- tetragonal Li6NCl3 (I4/m), at the lattice parameters of Li6NBr3: HSE06@PBE calculated electronic band gap 3.3 eV
- α-B (R-3m), -1.5% uniaxial strain along [1-100]: PBE0@PBE calculated electronic band gap 2.4 eV [lab value: unstrained B (phase not stated): band gap = 1.44 eV (thermal gap from intrinsic conduction, resistance versus temperature)]
- tetragonal ScGaN2 (P-4m2): GW (G0W0@PBE) calculated electronic band gap 2.7 eV
- tetragonal RbMg2AsSe (I-4m2), under biaxial strain of -1.5% in the (001) plane: PBE+D3(BJ) calculated electronic band gap 0.7 eV
- Mg4ZnSe5 (I4/m): HSE06@PBE calculated electronic band gap 1.8 eV
- gamma-Si3N4 (Fd-3m), pressure: 16 GPa: HSE03 calculated electronic band gap 4.6 eV [lab value: Si3N4 (cubic spinel, Fd-3m) at ambient pressure: band gap = 4.8 eV (powder, soft X-ray absorption and emission spectroscopy)]
- rhombohedral AlCrO3 (R3c): GGA-PBE calculated electronic band gap 1.8 eV
- rutile-type SiO2, pressure: 4 GPa: HSEsol calculated electronic band gap 7.7 eV [lab value: SiO2 (P42/mnm) at ambient pressure: optical gap = 8.75 eV (single crystal, 290 K, optical absorption threshold)]
- Sb2SeTe2, 2D sheet: HSEsol calculated electronic band gap 1.1 eV
- B20 CoSi (P213), pressure: 8 GPa: GGA-PBEsol calculated electronic band gap 0.0 eV
- orthorhombic Pb4SSeTe2 (Pmm2), under biaxial strain of -1.6% in the (010) plane: r²SCAN calculated electronic band gap 0.6 eV
- hexagonal Sr3BPO3 (P63/mmc), at the lattice parameters of Ba3BPO3: GGA-PBE calculated electronic band gap 1.4 eV
- orthorhombic ReTiMo2Te8 (Pmm2), +3.38% [100]/[010] shear strain: GGA-PBEsol calculated electronic band gap 0.0 eV
- tetragonal LuTaO4 (P-4m2): GW (G0W0@PBE) (remark: doubtful) calculated electronic band gap 2.3 eV
- SnGeSe2, 2D sheet: PBE0@PBE calculated electronic band gap 1.8 eV
- In5Ga3Te8 (P3m1): LDA (remark: doubtful: the gap is so narrow that the bands may be crossed or inverted) calculated electronic band gap 0.1 eV
- monoclinic Cd2ZnS3 (C2): HSE06@PBE calculated electronic band gap 2.4 eV
- TiSiO4 (Cmmm), +1.5% biaxial strain in the (001) plane, other dimensions held: LDA calculated electronic band gap 1.1 eV
- CuInGeS4 (I-4), -1.2% biaxial strain in the (001) plane: LDA calculated electronic band gap 1.2 eV
- AlAs, (001) biaxial strain, ε∥ = +1.5%, ε⊥ = 0: PBEsol0 calculated electronic band gap 2.7 eV [lab value: unstrained AlAs (zincblende, F-43m): band gap = 2.15 eV (300 K, indirect)]
- orthorhombic HfTi3O8 (C222): HSE calculated electronic band gap 3.8 eV
- GaN, 2D sheet: GGA-PBE calculated electronic band gap 2.5 eV
- HfCu2Al (P4mm): r²SCAN calculated electronic band gap 0.0 eV
- NiAl6 (R-3m): rev-vdW-DF2 calculated electronic band gap 0.0 eV
- tetragonal TaCrC2 (P4/mmm): WC calculated electronic band gap 0.0 eV
- rhombohedral CaCeCo2O6 (R32), pressure: 2 GPa: GGA-PBEsol calculated electronic band gap 0.2 eV
- orthorhombic HfSnO4 (Cmmm), under biaxial strain of -0.5% in the (001) plane: GW (G0W0@PBE) calculated electronic band gap 4.0 eV
- monoclinic LiPO2H2 (C2/m): LDA calculated electronic band gap 4.8 eV
- cubic MgAg2In (Fm-3m): GGA-PBE calculated electronic band gap 0.0 eV
- trigonal Sn3Ge5 (P3m1): PBE0 calculated electronic band gap 0.0 eV
- Au2CuInSb (P3m1): r²SCAN calculated electronic band gap 0.0 eV
- perovskite CdSnO3: HSE06@PBE calculated electronic band gap 2.5 eV [lab value: band gap = 3.0 eV (powder)]